DFT results

formula; space group; case; method; calculated min. direct gap [eV]; lab value
hexagonal lithium antimonide; #194; P = 3 GPa; GW (G0W0 from PBE); 2.603; Li3Sb (Fm-3m): smallest direct gap 3.1 eV (film, optical)
In2AlP3; #119; -; LDA (VWN); 1.083; -
boron antimonide; -; 2D form; HSE06@PBE; 0.566; -
ordered W0.75Mo0.25S0.5Se1.5; #156; -1.6% biaxial strain parallel to (0001); GFN1-xTB (tight binding); 0.647; -
NaNbSeS; #187; under uniaxial strain of -0.75% in the [0001] direction; PBE+rVV10L; 0.909; -
ordered Sc0.25Al0.75N; #215; in the unit cell of GaAl3N4; r2SCAN meta-GGA; 4.317; -
rutile-type zirconia; #136; -; AM05; 3.528; ZrO2 (monoclinic, P21/c): smallest direct gap 5.3 eV (electron energy loss spectroscopy)
Rb2KInF6; Fm-3m; +2.4% biaxial strain in the (001) plane; HSE06@PBE; 7.620; -
SnS2; I-42d; -1.5% biaxial strain in the (100) plane; HSE06@PBE; 2.579; unstrained SnS2 (CdI2 type (C6), P-3m1): smallest direct gap 2.88 eV (direct transition, optical absorption)
beta-germanium nitride; -; -; DFT (PBEsol); 1.867; -
GaAlN2; P3m1; +2.4% biaxial strain in the (0001) plane; DFT (PBEsol); 2.313; -
TiPt2S2Se4; -; 2D form, uniaxially strained by +2% along a shortest lattice vector; DFT (PBEsol); 0.827; -
cubic Ba2BiTaO6; -; -; HSE06@PBE; 3.874; Ba2BiTaO6 (R-3): band gap 3.2 eV (film, 40 nm, optical absorption)
ordered Sn0.5Ge0.5O2; #14; +3% biaxial strain parallel to (001); HSE06@PBE; 2.170; -
Ca4PI5; I4/mmm; on the lattice of Ca4AsI5; DFT-LDA; 1.897; -
H2CdO2; -; 2D form; HSE06@PBE; 3.864; -
Sn2PtS4Se2; -; sheet, +1.6% biaxial strain in its plane; r2SCAN meta-GGA; 1.978; -
titanium dioxide; #137; in the unit cell of HfO2; mBJ; 3.133; unstrained TiO2 (anatase, I41/amd): smallest direct gap 3.5 eV
CaZnO2; #115; +0.75% biaxial strain parallel to (001); PBE0@PBE; 4.165; -
strontium tungstate; #88; P = 6 GPa; HSE06@PBE; 6.354; -
wurtzite magnesium telluride; -; +0.5% biaxial strain parallel to (0001); HSE06 hybrid DFT; 3.076; unstrained MgTe (β, wurtzite, P63mc): band gap 3.49 eV (direct)
ScTaO4; Cmmm; -; PBE0; 4.824; -
Ga4P3As; Amm2; -; HSE06@PBE; 2.114; -
paraelectric lithium niobate; #167; -; r2SCAN meta-GGA; 2.956; LiNbO3 (R3c): smallest direct gap 4.3 eV (single crystal, 298 K, direct transition)
ZnO; F-43m; -; GW (G0W0 from PBE); 1.671; band gap 3.27 eV (zinc blende)
B5AlN6; #146; -; GFN1-xTB (tight binding); 5.247; -
bromargyrite (silver bromide); -; under biaxial strain of +1% in the (111) plane, other dimensions fixed; PW91; 2.357; unstrained AgBr (phase not stated): smallest direct gap 4.44 eV (4.2 K, exciton peak plus binding energy, optical absorption)
Cd2MgS3; #156; +2.4% biaxial strain parallel to (0001); HSE06@PBE; 2.453; -
GaBP2; #156; -; HSEsol; 1.162; -
SnO2; P3221; -; DFT-LDA; 1.609; SnO2 (P42/mnm): band gap 3.6 eV (bulk)
LiSbO3; R-3; -; HSE06 hybrid DFT; 4.875; -
Ge2PBr; -; 2D form; GLLB-SC; 1.837; -